Within vdW-DF-cx, manganese(II) tungstate (space group P2/c, #13) is found to have a bulk modulus of 132 GPa. Measurements on it find a bulk modulus of 131 GPa (single crystal, high-pressure single-crystal diffraction of Macavei and Schulz).
Within rVV10, perovskite NGO is found to have a formation energy of -2.8 eV/atom.
Within revPBE, ceria (cerium dioxide) is found to have an elastic constant C33 of 319 GPa, an elastic constant C44 of 42.5 GPa and an elastic constant C66 of 42.5 GPa. Experiment gives it a C44 of 60 GPa (Brillouin scattering).
Within PBE+D3, manganese aluminum oxide spinel (remark: D3 may have made this false) is found to have a volume of 10 Å³/atom.
β-silver(I) iodide (space group P6$_{3}$mc, #186) was studied in B3LYP, where its lattice constant a equals 4.784 Å and its lattice constant c equals 7.826 Å. In experiments on AgI (P63mc), a = 4.58, c = 7.49 Å (wurtzite, 93 K).
Within RPBE, cubic sodium molybdate (remark: of the electrons alone, at long wavelengths) is found to have a refractive index of 1.66 and a birefringence of 0.000. In experiments on it, the refractive index is 1.714 (powder, at 589 nm, grain immersion).
pyrochlore Sn$_{2}$Ta$_{2}$O$_{7}$ (at the r2SCAN geometry) was studied in evGW0, where its theoretical least direct gap equals 2.94 eV.
barium magnesium fluoride (space group Cmc2$_{1}$, #36) was studied in PBE0, where its isotropic shear modulus equals 31.6 GPa, its isotropic Young's modulus equals 80.7 GPa, its isotropic Poisson's ratio equals 0.279, its elastic constant C11 equals 135 GPa, its elastic constant C12 equals 35.1 GPa and its elastic constant C13 equals 66.4 GPa. Experimentally, it has a shear modulus of 33.18 GPa (orthorhombic, 293 K, Hill average of measured single-crystal constants, ultrasonic pulse) and a Poisson's ratio of 0.269 (orthorhombic, 293 K, Hill average of single-crystal constants, ultrasonic pulse).
Within DFT-PBE, CsCl-type cesium bromide (remark: without LO-TO splitting) is found to have a highest zone-center phonon of 55 cm-1. Experimentally, CsBr (Pm-3m) has a highest zone-centre phonon of 76.39 cm⁻¹ (measured phonon dispersion).
AgIO3 (space group Pca21) (on the r2SCAN+rVV10 structure) was studied in r2SCANh, where its theoretical band gap equals 3.6 eV. Experimentally, it has a band gap of 3.4 eV (approximate value).
Ta$_{4}$AlC$_{3}$ MAX phase was studied in optB88-vdW, where its elastic constant C33 equals 410 GPa, its elastic constant C44 equals 136 GPa and its elastic constant C66 equals 158 GPa.
Within B3LYP, double perovskite strontium yttrium tantalate is found to have a static dielectric constant of 28. In experiments on Sr(Y0.5Ta0.5)O3 (alloy, perovskite), the static permittivity is 28 (ceramic, microwave frequency).
Within revPBE+D3, L12 FePt3 (space group Pm-3m) is found to have a spin moment of Fe of 3.27 μB and a spin moment of Pt of 0.00 μB. When it is measured, the ordered moment is 3.3 μB (Cu3Au type, for Fe, 0 K, saturation moment).
Within RPBE, Sr$_{2}$ZnSn$_{2}$OS$_{6}$ (space group P$\bar{4}$2$_{1}$m, #113) is found to have a volume of 27 Å³/atom.
C15 HfV$_{2}$ (space group Fd$\bar{3}$m, #227) was studied in optB88-vdW, where its formation energy equals 0.0 eV/atom.
FeCr2O4 (space group Fd-3m) was studied in rVV10, where its magnetic moment equals 0.1 μB/atom. Measurements on it find a saturation moment per atom of 0.12 μB (spinel, 4 K).